First-principles data

We ran PET-OMat-S (machine-learned potential) on Sn3Ge7Si2 (Cm) and found that its bulk modulus B_0 is 52 GPa.

When LaEu2Al6Ge6 (P-31m) is calculated with MS-PBEl (remark: doubtful: it includes the strain energy of another functional's geometry), the E_f is -0.5 eV atom⁻¹.

We ran optB86b-vdW on rhombohedral InSSc₂ (R3m) and found that its density of states within about 0.2 eV of the Fermi energy is 0.585 states/eV per atom and its ⟨v_F⟩ is 3.447 10⁵ m/s.

When triclinic C₆H₄ClNO₂ (P1̄) (P = 1.5 GPa) is calculated with r²SCAN+D3(BJ), the conduction-band effective mass is 1.26 m0.

We ran DFT-r2SCAN on Rb2Cu2STe (Amm2) (+1.5% uniaxial strain along [010]) and found that its energy relative to the unstrained structure is 0.367 meV/atom and its tension-positive uniaxial stress is 0.281 GPa.

When Zn8SeTe7 (Pmm2) (+1.2% shear strain between [100] and [001]) is calculated with DFT-r2SCAN, the absorption edge at α = 10 μm⁻¹ is 2.829 eV, the reflectivity at 589 nm is 26.78 %, the n(589 nm) is 3.139 and the n(193 nm) is 1.760.

We ran TASK on scheelite-type BaO₄W (I4₁/a) (biaxially strained by -2% in the (100) plane) and found that its computed bandgap energy is 5.8 eV.

We ran DFT-PBEsol on LaMnAl6 (P4/mmm) (no spin) and found that its density of states within about 0.4 eV of the Fermi energy is 0.791 states/eV per atom and its ΔE vs. FM start is 239.1 meV per Mn atom.

We ran DFT-PBEsol on monoclinic CGa₂Mn₂Y₂ (C2/m) and found that its E_f is -0.5 eV atom⁻¹.

We ran PET-MAD-S 1.6 (machine-learned potential) on trigonal Sb₂SrZn₂ (P3̄m1) (ε_[11̄00] = +2.4%, uniaxial) and found that its energy relative to the unstrained structure is 3.490 meV/atom and its tension-positive uniaxial stress is 1.711 GPa.

When M-type GdTaO4 (C2/c) is calculated with PBEsol+SOC, the total magnetic moment per atom is 1.2 μ_B/atom. In the lab, it shows a saturation moment per atom of 1.147 μB (powder, saturating magnetisation at 2 K and 9 T).

When rhombohedral FeLaO₆Ti₂ (R3) is calculated with OFR2, the total magnetic moment per atom is 0.3 μ_B/atom.

We ran DFT-r2SCAN on monoclinic C₄H₇BrAtNS₂ (Cc) and found that its E_f is -0.2 eV atom⁻¹.

We ran DFT-r2SCAN on trigonal Co₉FePt₂ (P3m1) and found that its lowest Γ-point phonon frequency excluding acoustic modes (imaginary reported as negative) is -41.82 1/cm.

When zircon GdO₄V (ε_[001] = -0.8%, uniaxial) is calculated with DFT-PBEsol, the total magnetic moment per atom is 1.2 μ_B/atom.

When trigonal Cd₅HgS₅Te (P3m1) (P = 4 GPa) is calculated with DFT-r2SCAN, the V/N is 25 Å³ per atom.